NiCo3Fe4 (#123), P4/mmm order with 33% unlike pairs | PET-OMat-S (machine-learned potential) | cell volume per atom 11.5 Å³/atom
ordered InTe0.5Se0.5 (#160) | r²SCAN+D3(BJ) | a 4.175 Å | unit-cell parameter c 25.94 Å | crystal density 5.550 g/cm³ | average nearest-neighbor distance ⟨dNN⟩ 2.741 Å
3R-RhCuO2 | PBEsol | cell volume per atom 11.5 Å³/atom; vs expt.: volume 11.71 Å³/atom (diffraction)
NiBr2, sheet, +2% uniaxial strain in its plane, at right angles to a shortest lattice vector, other dimensions held | PBE | largest atomic spin magnetic moment 1.401 Bohr magnetons | E_strain 2.254 meV/atom | uniaxial stress (tension positive) 0.898 N/m